Calculated properties

compound & space group & system & method & remark & result & observed \\
\hline
LiScNiPb & F-43m, No. 216 & - & mBEEF & doubtful & electron effective mass m* 1.02 m_e & - \\
VW3CN3 & Amm2, No. 38 & at the lattice parameters of NbW3CN3 & GGA-PBEsol & - & resistivity ρ at 300 K 23.6 micro-ohm cm & - \\
Pd2AuZn3 & P4/mmm, No. 123 & - & r²SCAN & - & average volume per atom 14.5 A^3/atom & - \\
LiIrSe2 & R-3m, No. 166 & +1.5% isotropic strain within the (11-20) plane & GGA-PBEsol & without LO-TO splitting & highest optical phonon frequency at Γ 215 1/cm & - \\
rock-salt titanium carbide & - & uniaxial strain ε = -1% along [111] & GFN1-xTB (tight binding) & - & average volume per atom 9.8 A^3/atom & unstrained TiC (Fm-3m): volume 10.13 Å³/atom (diffraction) \\
IrCuAl4 & I422, No. 97 & - & r²SCAN & - & average volume per atom 15.0 A^3/atom & - \\
TiMoPtAl5 & Pmm2 & - & r²SCAN & - & density of states N(E) averaged over approximately E_F ± 0.2 eV 0.524 states/eV per atom & - \\
MgCd2Se3 & P-3m1 & - & MS-PBEl & - & calculated E_g 0.47 eV & - \\
3C-silicon carbide & F-43m, No. 216 & +0.5% isotropic strain within the (111) plane & CAM-B3LYP & without LO-TO splitting & highest optical phonon frequency at Γ 816 1/cm & unstrained SiC (3C (zinc blende), F-43m): highest zone-centre phonon 797.5 cm⁻¹ (292 K, FTIR reflectance) \\
Pt2CuAl & P4/mmm, No. 123 & - & MS-PBEl & - & density of states N(E) averaged over approximately E_F ± 0.2 eV 0.186 states/eV per atom; Fermi-surface average of v_F 5.740 10⁵ m/s & - \\
NbMoSeTe3 & P3m1 & -3% biaxial strain in the (0001) plane & LDA & - & total magnetic moment per atom 0.00 Bohr magnetons per atom & - \\
MgScCoNi3 & R3m, No. 160 & - & r2SCAN+rVV10 & - & ΔH_f -0.31 eV atom⁻¹ & - \\